First-principles data

According to PBE+D3(BJ), HgSiN$_{2}$ [No. 187] has a volume per atom of 14.5 Å^3/atom.
According to LDA, IrBi2 [P21/c, #14] has a volume per atom of 24.3 Å^3/atom.
At the MACE-MPA-0 (machine-learned potential) level, TiTaSi2 [Immm] (+1% biaxial strain in the (010) plane) shows a volume per atom of 15.2 Å^3/atom.
According to PBE+D3(BJ), hexagonal ReMo3S6Se2 [P-6m2, hexagonal] (+1% [1-100] uniaxial strain) has a volume per atom of 18.0 Å^3/atom.
At the PBEsol level, Cs$_{2}$PtBr$_{6}$ [No. 225] shows a volume per atom of 32.4 Å^3/atom.
According to PBEsol, Ga$_{2}$PSb [No. 123] has a volume per atom of 20.1 Å^3/atom.
At the r2SCAN level, hexagonal NbB$_{2}$ shows a volume per atom of 9.3 Å^3/atom.
According to LDA, YSc2InN4 [I4/mmm] has a volume per atom of 12.1 Å^3/atom.
According to PBE, tetragonal perovskite KNbO$_{3}$ has a volume per atom of 13.4 Å^3/atom. When KNbO3 (P4mm) is measured, the volume is 12.98 Å³/atom (diffraction).
At the PET-OMat-S (machine-learned potential) level, In$_{2}$BSbAs$_{2}$ [No. 44] shows a volume per atom of 25.3 Å^3/atom.
At the PBE level, cubic SrTiO$_{3}$ [No. 221] (uniaxially strained by -1.2% along [110]) shows a volume per atom of 12.1 Å^3/atom. Experiment gives unstrained SrTiO3 (Pm-3m) a volume of 11.85 Å³/atom (diffraction).
According to SevenNet-0+D3(BJ) (machine-learned potential), B3 MgS (uniaxially strained by -0.75% along [111]) has a volume per atom of 22.2 Å^3/atom. In the lab, unstrained MgS (Fm-3m) shows a volume of 17.61 Å³/atom (diffraction).
At the PBEsol level, Ag2SnBr6 [Fm-3m] shows a volume per atom of 28.7 Å^3/atom.
According to PBE, Ho$_{4}$NiGa$_{12}$ [No. 229] has a volume per atom of 18.5 Å^3/atom.
According to LDA, Co$_{2}$AlPb$_{2}$ [No. 164] (-1% (0001) biaxial strain) has a volume per atom of 18.0 Å^3/atom.
According to PBEsol, ZnGeO$_{2}$ [No. 36] has a volume per atom of 11.6 Å^3/atom.
At the PBEsol level, FePtNi$_{6}$ [No. 25] (+1% (010) biaxial strain) shows a volume per atom of 11.3 Å^3/atom.
At the MACE-MPA-0 (machine-learned potential) level, CaCoNiSb$_{2}$ [No. 119] shows a volume per atom of 20.2 Å^3/atom.
At the PBE level, PbSi11 [Cm] shows a volume per atom of 21.8 Å^3/atom.
At the Tersoff (force field) level, wurtzite BeO (uniaxially strained by +2% along [11$\bar{2}$0]) shows a volume per atom of 7.5 Å^3/atom. Experimentally, unstrained BeO (P63mc) has a volume of 6.90 Å³/atom (diffraction).
According to PET-OMat-S (machine-learned potential), Cd2NF [R-3m] (+1.5% uniaxial strain along [0001]) has a volume per atom of 15.4 Å^3/atom.
According to MACE-MPA-0 (machine-learned potential), Ba$_{2}$ZrTiO$_{6}$ [No. 123] (under 4 GPa) has a volume per atom of 14.0 Å^3/atom.
According to PBEsol, fluorite-type PtSn$_{2}$ [No. 225] has a volume per atom of 22.5 Å^3/atom. In the lab, it shows a volume of 22.19 Å³/atom (diffraction).
According to PET-OMat-S (machine-learned potential), TaNb2W3 [P1] has a volume per atom of 17.1 Å^3/atom.